Task: estimate the HSEsol result for NaCdAsO4 in I-4 (on the lattice of NaZnAsO4).
Answer: computed minimum vertical band gap 4.565 eV and hole effective mass (harmonic mean over directions) 2.187 m_e

Task: estimate the HSE06+D3(BJ) result for orthorhombic tin monoxide in Pmn2_1, No. 31 (+6.75% shear deformation between [100] and [001]).
Answer: computed minimum vertical band gap 2.761 eV
Measurements on unstrained SnO (P4/nmm) find a smallest direct gap of 2.27 eV.

Q: What does HSEsol give for ZnWO4 in P2/c (+2% uniaxial strain along [001])?
A: The computed minimum vertical band gap is 4.384 eV.

Task: estimate the HSE06 result for BaSrAg2O8 in P1.
Answer: computed minimum vertical band gap 2.314 eV

Q: What does LDA (VWN) give for rhombohedral InSbSeTe2 in R3m, No. 160 (remark: doubtful: the gap is so narrow that the bands may be crossed or inverted)?
A: The computed minimum vertical band gap is 0.212 eV.

Task: estimate the HSE06+D3(BJ) result for tetragonal MgSn2Zn3O6 in P4mm, No. 99.
Answer: computed minimum vertical band gap 2.610 eV and median photon energy of the optical transitions 7.292 eV

Task: estimate the HSE06 result for zinc-blende ZnSe in F-43m (+1.2% shear strain between [110] and [001]).
Answer: computed minimum vertical band gap 2.310 eV, strain energy 0.414 meV atom⁻¹ and shear stress 0.474 GPa
In experiments on unstrained ZnSe (zincblende, F-43m), the band gap is 2.71 eV (300 K).

Task: estimate the HSEsol result for orthorhombic silver(III) oxide in Fdd2, No. 43 (+2% (100) biaxial strain).
Answer: computed minimum vertical band gap 1.775 eV

Task: estimate the PBEsol result for triclinic Ga3Al5N8 in P1, No. 1 (P1 configuration, 58% heteroatomic pairs).
Answer: computed minimum vertical band gap 3.261 eV

Q: What does evGW@r2SCAN give for rhombohedral Ag3GeF7 in R3m, No. 160 (+3% uniaxial deformation along [11-20])?
A: The computed minimum vertical band gap is 4.301 eV.

Q: What does r2SCAN0 give for tetragonal AuAlSnSe4 in I-4, No. 82?
A: The computed minimum vertical band gap is 2.451 eV and the median photon energy of the optical transitions is 6.252 eV.

Task: estimate the r2SCAN+D3(BJ) result for Bi2Se3 in Pccn.
Answer: computed minimum vertical band gap 1.433 eV
Experimentally, Bi2Se3 (quintuple-layer structure, R-3m) has a band gap of 0.3 eV (ARPES).

Q: What does DD-PBE0 give for monoclinic Se2S in P2_1, No. 4 (-3.6% (001) biaxial strain, out-of-plane dimension fixed)?
A: The computed minimum vertical band gap is 2.356 eV.

Q: What does HSE06+D3(BJ) give for monoclinic Se2I in C2/m, No. 12?
A: The computed minimum vertical band gap is 1.492 eV.

Q: What does DD-RSH-CAM give for monoclinic C4S6 in P2_1/c, No. 14 (-1% (010) biaxial strain)?
A: The computed minimum vertical band gap is 3.302 eV.

Task: estimate the HSE06+D3 result for monoclinic Hf2TiS4Se2 in Cm, No. 8 (+1% (001) biaxial strain, out-of-plane dimension fixed).
Answer: computed minimum vertical band gap 1.214 eV, strain energy 1.905 meV atom⁻¹ and direction-averaged in-plane stress σ_ip (positive for tension) 1.570 GPa

Task: estimate the r2SCAN0 result for trigonal zirconium tungstate in P-3m1, No. 164.
Answer: computed minimum vertical band gap 6.179 eV
In the lab, ZrW2O8 (P213) shows a band gap of 4.0 eV (powder).

Task: estimate the DSH result for tetragonal Cs2InH5 in P4/mmm, No. 123 (-1% uniaxial deformation along [110]).
Answer: computed minimum vertical band gap 4.129 eV

Task: estimate the B3PW91 result for tetragonal germanium diselenide in I-42d, No. 122 (at the lattice parameters of GeS2).
Answer: computed minimum vertical band gap 2.975 eV
As measured, unstrained GeSe2 (P21/c) has a band gap of 2.5 eV (crystalline).

Task: estimate the HSE06 result for BaRuN3 in C2/m.
Answer: computed minimum vertical band gap 0.709 eV

Q: What does HSE06+D3 give for GeI3 in R-3 (on the lattice of SiI3)?
A: The computed minimum vertical band gap is 2.979 eV.

Q: What does HSE06 give for monoclinic Li2Al2SiS6 in Cc, No. 9 (at the lattice parameters of Li2Ga2SiS6)?
A: The computed minimum vertical band gap is 4.029 eV and the hole effective mass (harmonic mean over directions) is 0.962 m_e.

Task: estimate the HSE06 result for trigonal Al4NPAs2 in P3m1, No. 156.
Answer: computed minimum vertical band gap 0.530 eV

Q: What does GW (G0W0 from r2SCAN) give for orthorhombic In7P3As3Sb in Imm2, No. 44 (+2.25% shear deformation between [100] and [001])?
A: The computed minimum vertical band gap is 0.435 eV.

Q: What does MGGAC give for tetragonal CHN (pressurized to 0.5 GPa)?
A: The computed minimum vertical band gap is 7.925 eV.

Task: estimate the HSE06 result for zinc-blende ZnTe.
Answer: computed minimum vertical band gap 2.155 eV and hole effective mass (harmonic mean over directions) 0.232 m_e
In experiments on ZnTe (F-43m), the band gap is 2.26 eV (bulk) and the hole mass is 0.6 m_e (zincblende).

Q: What does PBEsol give for BaTa2As2O11 in R-3m (+3% shear strain between [1-100] and [11-20])?
A: The computed minimum vertical band gap is 2.659 eV.

Q: What does PBE0 give for w-indium nitride (+2.25% (0001) biaxial strain, out-of-plane dimension fixed) (remark: doubtful: the step to a band edge, which was taken from another method's bands, may not hold here)?
A: The computed minimum vertical band gap is 1.012 eV.
In the lab, unstrained InN (wurtzite, P63mc) shows a band gap of 0.7 eV (298 K, approximate).

Task: estimate the LDA result for hexagonal W2MoSe6 in P-6m2, No. 187 (pressurized to 2 GPa).
Answer: computed minimum vertical band gap 1.321 eV

Q: What does LC-ωPBE give for KNaSr2Cl6 in R3 (-0.8% biaxial strain in the (10-10) plane)?
A: The computed minimum vertical band gap is 12.03 eV.

Task: estimate the HSE06+D3 result for cubic germane in I-43m, No. 217 (pressurized to 1 GPa).
Answer: computed minimum vertical band gap 7.705 eV

Q: What does r2SCAN+D3(BJ) give for triclinic C14H16Cl2N2O6 in P-1, No. 2?
A: The computed minimum vertical band gap is 1.647 eV.